Simulation summary

WC predicts that BaSrTi2O6 (#38) has a calculated Eg (direct) of 2.273 eV. In the lab, BaSrTi2O6 (alloy, Pm-3m) shows a smallest direct gap of 3.96 eV (film, optical transmittance).
r2SCANh gives Hg2Cd2S3Se (P3m1) (on the lattice of Hg2Zn2S3Se) a calculated Eg (direct) of 0.894 eV.
HSEsol gives ScTaO4 (#2) (+1% uniaxial strain along [100]) a calculated Eg (direct) of 4.990 eV.
HSE06@PBE predicts that MgGeN2 (#156) (at 4 GPa) has a calculated Eg (direct) of 1.635 eV. In the lab, MgGeN2 (Pna21) shows a band gap of 4.28 eV (film, optical transmittance).
r2SCAN+D4 gives rock-salt LiCl (Fm-3m) a calculated Eg (direct) of 7.576 eV. In experiments on it, the band gap is 9.5 eV (approximate, exciton absorption not clearly separated, optical absorption).
HSE predicts that YScSi2O7 (#5) has a calculated Eg (direct) of 6.814 eV.
r²SCAN predicts that 2H-InAs (at 2 GPa) has a calculated Eg (direct) of 0.308 eV. Experimentally, InAs (wurtzite, P63mc) has a band gap of 0.48 eV (nanostructure, 10 K, polarized photocurrent spectroscopy).
HSE06@PBE gives a sheet of SnSiS2Se2 (+6% biaxial strain in its plane) a calculated Eg (direct) of 1.298 eV.
SCAN predicts that γ-Sn3N4 has a calculated Eg (direct) of 0.816 eV. Experiment gives it a band gap of 1.55 eV (γ, spinel).
HSE03 gives baddeleyite-type TiO2 (#14) a calculated Eg (direct) of 3.553 eV. Experimentally, TiO2 (anatase, I41/amd) has a smallest direct gap of 3.5 eV.
GGA-PBE predicts that 3R-WS2 (#160) (at 1.5 GPa) has a calculated Eg (direct) of 1.970 eV. As measured, WS2 (3R, R3m) at ambient pressure has a smallest direct gap of 2.06 eV (77 K, A exciton transition energy, exciton binding not added).
HSE gives alpha-Pb3V2O8 a calculated Eg (direct) of 3.959 eV.